{"formula": "BeMg3S3Se", "sg": "R3m", "xc": "RPBE", "electron effective mass [m_e]": 0.25}
{"formula": "LaLuO3", "sg": "P21/m", "xc": "DFT (PBEsol)", "electron effective mass [m_e]": 1.32}
{"formula": "ordered SnGe1.5Si0.5N4", "sg": "Cm", "case": "+2.4% uniaxial deformation along [001], cell otherwise fixed", "xc": "PW91", "electron effective mass [m_e]": 0.14}
{"formula": "KNaSbNbO6", "sg": "F-43m", "case": "+1.5% biaxial strain in the (110) plane", "xc": "mBJ", "remark": "doubtful", "electron effective mass [m_e]": 0.34}
{"formula": "Ga3AlO6", "sg": "R3", "xc": "DFT (PBEsol)", "electron effective mass [m_e]": 0.27}
{"formula": "CsLiClBr", "sg": "R3m", "case": "at 1 GPa", "xc": "WC", "electron effective mass [m_e]": 0.41}
{"formula": "MoSeTe", "sg": "P-6m2", "xc": "r2SCAN meta-GGA", "electron effective mass [m_e]": 0.70}
{"formula": "STO (SrTiO3)", "sg": "Pnma", "case": "at the lattice parameters of SrHfO3", "xc": "DFT (PBEsol)", "electron effective mass [m_e]": 0.61, "experiment": "SrTiO3 (Pm-3m): electron mass 1.5 mₑ (a cyclotron mass, at a low temperature, by quantum oscillations, on electron-doped single crystals)"}
{"formula": "cubic perovskite magnesium zirconate", "xc": "PW91", "electron effective mass [m_e]": 0.25}
{"formula": "wurtzite MgSe", "sg": "P63mc", "xc": "GLLB-SC", "electron effective mass [m_e]": 0.24}
{"formula": "LiAuClI", "sg": "Pmm2", "xc": "PBEsol+D3", "electron effective mass [m_e]": 0.25}
{"formula": "ordered In0.75Al0.25N", "sg": "Pm", "case": "uniaxial strain ε = +2% along [100]", "xc": "r2SCAN meta-GGA", "electron effective mass [m_e]": 0.10}